Computed values

compound; symmetry; case; experiment; functional; remark; result
α-quartz SiO₂; P3₂21; biaxially strained by -1.2% in the (0001) plane; -; DFT-PBEsol; -; strain normal to the (0001) plane 0.215 %
WSiC2; P3m1; -1.5% uniaxial strain along [11-20]; -; DFT-PBEsol; -; "lattice constant a 3.091 Å; lattice constant c 16.70 Å; density 8.589 g/cm³; mean distance to the nearest neighbour 1.928 Å; shortest distance from W to its first shell of neighbours 2.012 Å; longest distance from W to its first shell of neighbours 2.126 Å"
Ga4As3Sb; R3m; -2.4% biaxial strain in the (0001) plane, other dimensions held; GaAs0.75Sb0.25 (alloy, F-43m): band gap = 1.08 eV (film, 300 K, photoemission); DFT-r2SCAN; doubtful: the gap is so narrow that the bands may be crossed or inverted; calculated band gap 0.1 eV
ScAlO₃; R3̄c; at 20 gigapascals; ScAlO3 (Pnma) at ambient pressure: volume = 9.30 Å³/atom (diffraction); DFT-r2SCAN; -; volume 9 Å³ per atom
HfTaNb₂N₄; P6̄m2; P6̄m2 atomic arrangement with 20% mixed pairs; -; DFT-PBEsol; -; density of states within about 0.4 eV of the Fermi level 0.274 states/eV per atom
ordered In₀.₅Al₀.₂₅Ga₀.₂₅As; P3m1; at 1.5 gigapascals; -; DFT-PBEsol; doubtful: the gap is so narrow that the bands may be crossed or inverted; calculated band gap 0.1 eV
ordered Hf₀.₂₅Ti₀.₇₅O₂; Cm; biaxially strained by -0.5% in the (100) plane; -; PW91; doubtful; electron effective mass 2.27 electron masses
BiFeO3; R3m; -; BiFeO3 (perovskite): saturation moment per atom = 0.01 μB (in a saturating field, 5 K, weak ferromagnetism of canted antiferromagnet, epitaxial film, SQUID magnetometry); revTPSS; -; magnetic moment 0.0 μB per atom
Zr₃Si₃N₈; R3; -; -; revPBE; -; hole mass (harmonic mean over directions) 1.990 m_e
SI; Aea2; -; -; HSE06@PBE; -; calculated band gap 2.0 eV
ordered RbBr₀.₅Cl₀.₅; P4/mmm; -; -; PBE0@PBE; -; calculated smallest direct gap 6.447 eV
PdPt₃Ge₂Si₂; Pm; -; -; DFT-r2SCAN; -; volume 16 Å³ per atom